compound & space group & system & theory & remark & theoretical band gap [eV] & experiment \\
\hline
AuSn2 & No. 15 & - & HSE & - & 0.00 & AuSn2 (Pbca): band gap = 0 eV (a metal, no gap) \\
double perovskite Sr2AlTaO6 & Fm-3m & - & DFT-LDA & - & 3.65 & - \\
MgInBr2Cl & No. 123 & - & WC & - & 2.56 & - \\
BaCu2Bi2 & P4/nmm & - & HSE & - & 0.00 & - \\
BaCaF2 & C2/m & - & AM05 & - & 0.00 & - \\
TaS2IBr & No. 2 & - & DFT-LDA & - & 1.30 & - \\
wurtzite CdSe & - & +2% strain along [1-100], no Poisson relaxation & GW (G0W0@PBEsol) & - & 1.15 & unstrained CdSe (P63mc): band gap = 1.7 eV (300 K) \\
Ga2Al2As3Sb & No. 5 & -1% (001) biaxial strain & r²SCAN & - & 1.25 & - \\
Rb2ZnF6 & No. 225 & - & HSE & doubtful: a missing or small moment may come from starting with too little spin, or none & 0.00 & - \\
scheelite-type ScVO4 & - & -1.5% (001) biaxial strain & r2SCANh & - & 3.77 & unstrained ScVO4 (I41/amd): optical gap = 3.49 eV (77 K, lowest band of the luminescence excitation spectrum) \\
NiPS & P3m1 & - & MS2 & - & 0.00 & - \\
In4Al3N2Sb5 & No. 160 & - & r²SCAN & - & 0.00 & - \\
Ba2AlVO6 & No. 225 & - & HSE & - & 2.69 & - \\
WOF3 & No. 63 & +0.8% (100) biaxial strain & LAK & - & 0.00 & - \\
Ba3CoN2O & No. 123 & - & GGA-PBEsol & - & 0.00 & - \\
ZrSHCl & R3m & +2.4% uniaxial strain along [1-100] & rVV10 & - & 1.97 & - \\
Au3In2GaO6 & No. 12 & - & HSE & - & 1.03 & - \\
LiZnP & No. 186 & - & B3LYP & - & 2.47 & LiZnP (F-43m): band gap = 2.04 eV (optical measurement at room temperature) \\
TiZrSn2Sb2 & No. 99 & - & HSE & - & 0.00 & - \\
MnPdNi2 & P4/mmm & - & r2SCAN-L & - & 0.00 & - \\
InGaO3 & No. 161 & under biaxial strain of +1.5% in the (0001) plane, other dimensions fixed & PBE0 & - & 3.85 & unstrained InGaO3 (β-Ga2O3 type, C2/m): band gap = 3.3 eV (approximate) \\
CdGaAlSSe3 & No. 1 & -1% (001) biaxial strain & r²SCAN & - & 2.55 & - \\
Mg2YNi2 & I4/mmm & - & HSE & - & 0.00 & - \\
Ba3CaFeRuO9 & No. 156 & - & PBEsol+DMFT & - & 1.03 & - \\